Computed values

Mg2SnO4 (R3m, No. 160), spin-restricted; r2SCAN meta-GGA; atomic volume: 11 A^3/atom
RhVO4 (Cmcm); r²SCAN+U; atomic volume: 12 A^3/atom
NaSr3GeSe3 (I-43m, No. 217); r2SCAN meta-GGA; atomic volume: 30 A^3/atom
Hf2Zr7InC8Sb (R3m, No. 160); r2SCAN meta-GGA; atomic volume: 15 A^3/atom
Sc6N (P-31m); r2SCAN meta-GGA; atomic volume: 21 A^3/atom
CsK3Si2As4 (Cm, No. 8); r²SCAN+rVV10; atomic volume: 31 A^3/atom
Y6Pd30Bi4H (P-6m2), no spin; r2SCAN meta-GGA; atomic volume: 17 A^3/atom
TaNb4Pb (Pmmn); r2SCAN meta-GGA; atomic volume: 21 A^3/atom
K4MgTe3 (P2_1, No. 4); r²SCAN+rVV10; atomic volume: 39 A^3/atom
Zn4Fe2Al3Ta3N12 (Pc, No. 7); r2SCAN meta-GGA; atomic volume: 12 A^3/atom
Li2Ba2AgAsTe2 (P6_3/mmc, No. 194); r²SCAN+rVV10; atomic volume: 29 A^3/atom
Ir2Ga (P2/m, No. 10), spin-restricted; r2SCAN meta-GGA; atomic volume: 14 A^3/atom
Ag2Hg2SiSe3S2 (C2, No. 5); r2SCAN meta-GGA; atomic volume: 25 A^3/atom
Pd11Ag24Te (Cm); r2SCAN meta-GGA; atomic volume: 17 A^3/atom
Bi2NiO4 (P4/ncc, No. 130); HSE06 hybrid DFT; atomic volume: 15 A^3/atom
Ca5Bi3 (P6_3/mcm, No. 193); r²SCAN+rVV10; atomic volume: 32 A^3/atom
KLa2AsSe2 (P-3m1, No. 164); r²SCAN+rVV10; atomic volume: 31 A^3/atom
SrCdB8O14 (Pm, No. 6); r2SCAN meta-GGA; atomic volume: 8 A^3/atom
WO2(SO4) (P2_1/c, No. 14); HSE06+D3; atomic volume: 13 A^3/atom
Cs3CuWSeS4 (P21/m); DFT (PBEsol); atomic volume: 35 A^3/atom
TiV2Mn2Co (P-3m1); r2SCAN meta-GGA; atomic volume: 12 A^3/atom
Co9Ge2Si (Immm); r2SCAN meta-GGA; atomic volume: 11 A^3/atom
NaPdSn (Pnma); r2SCAN meta-GGA; atomic volume: 22 A^3/atom
Sr3Sc4O9 (R3, No. 146); r2SCAN meta-GGA; atomic volume: 14 A^3/atom
κ-Ga2O3; HSE06 hybrid DFT; atomic volume: 10 A^3/atom [measured: Ga2O3 (C2/m): volume = 10.44 Å³/atom (273 K, diffraction)]
trigonal BaSi2; r2SCAN meta-GGA; atomic volume: 26 A^3/atom [measured: volume = 25.20 Å³/atom (diffraction)]
GdSc22AlTe12S24 (Pmm2, No. 25); r²SCAN+rVV10; atomic volume: 25 A^3/atom
TiCuSi (I4/mmm, No. 139); r2SCAN meta-GGA; atomic volume: 14 A^3/atom
NaMnW2O8 (P-1, No. 2); r2SCAN meta-GGA; atomic volume: 14 A^3/atom
BaNiO3 (R-3m, No. 166); r2SCAN meta-GGA; atomic volume: 13 A^3/atom [measured: BaNiO3 (P63mc): volume = 13.20 Å³/atom (diffraction)]
Fe2Co (P4/mmm); r2SCAN meta-GGA; atomic volume: 11 A^3/atom
NaLaCo2O5 (P2_12_12_1, No. 19); r²SCAN+U; atomic volume: 13 A^3/atom